First-principles data

## Sn₂AlHf₅ [I4/mcm, #140]
r2SCAN meta-GGA results
average volume per atom: 21.0 Å³ per atom

## BiPtRa [P6̄m2, #187]
r2SCAN+rVV10 results
average volume per atom: 32.4 Å³ per atom

## MnCoNiF₆ [P3̄1c, #163]
r2SCAN+U results
average volume per atom: 11.6 Å³ per atom

## Ta₃AlO₈ [Cmmm, #65]
r2SCAN meta-GGA results
average volume per atom: 11.0 Å³ per atom

## BeGd₂CaO₅ [I4/mcm, #140]
DFT (PBE) results
average volume per atom: 12.0 Å³ per atom

## WBr₂Cl₂ [P2/c, #13]
r2SCAN meta-GGA results
average volume per atom: 29.8 Å³ per atom

## CsCl₂ [I4/mmm, #139]
r2SCAN meta-GGA results
average volume per atom: 39.5 Å³ per atom

## ZnRhLa [Pnma, #62]
r2SCAN meta-GGA results
average volume per atom: 20.5 Å³ per atom

## Tl₂P₂S₆ [Immm, #71]
r2SCANh results
average volume per atom: 25.7 Å³ per atom
observed: volume 24.65 Å³/atom (diffraction)

## CdPt₂Sm₂ [P4/mbm, #127]
r2SCAN meta-GGA results
average volume per atom: 22.9 Å³ per atom

## HfSiS [Pnma, #62]
r2SCAN meta-GGA results
average volume per atom: 18.1 Å³ per atom
observed: HfSiS (P4/nmm): volume 16.52 Å³/atom (diffraction)

## MnKSb₂ [P4/nmm, #129]
r2SCAN meta-GGA results
average volume per atom: 31.1 Å³ per atom

## CrAl₂CoO₆ [R3, #146]
DFT (PBE) results
average volume per atom: 9.0 Å³ per atom

## Be₃Li₂GeN₄ [P3̄m1, #164]
r2SCAN meta-GGA results
average volume per atom: 8.5 Å³ per atom

## CsCrBrCl2 [P4/mbm]
r2SCAN+U+rVV10 results
average volume per atom: 27.5 Å³ per atom

## NbTe₂Br₆ [P1̄, #2]
r2SCAN+rVV10 results
average volume per atom: 32.6 Å³ per atom

## LiBF₄ [Cmcm, #63]
r2SCAN meta-GGA results
average volume per atom: 10.3 Å³ per atom
observed: LiBF4 (P3121): volume 12.67 Å³/atom (200 K, diffraction)

## BaGeCl₆ [P6₃/m, #176]
r2SCAN+rVV10 results
average volume per atom: 27.1 Å³ per atom

## MnYbSb₂ [P4/nmm, #129]
r2SCAN meta-GGA results
average volume per atom: 24.8 Å³ per atom

## TaKSe₃ [P6₃mc, #186]
r2SCAN meta-GGA results
average volume per atom: 28.7 Å³ per atom

## SbBr4Cl [Cmcm]
r2SCAN+D4 results
average volume per atom: 36.1 Å³ per atom

## Li₅CsO₃ [Pmma, #51]
DFT (PBE) results
average volume per atom: 13.6 Å³ per atom

## C15 Pt₂La [Fd3̄m, #227]
r2SCAN meta-GGA results
average volume per atom: 19.9 Å³ per atom
observed: volume 19.43 Å³/atom (diffraction)

## Ba3Mn2Ni4As6 [I4mm]
r2SCAN meta-GGA results
average volume per atom: 20.6 Å³ per atom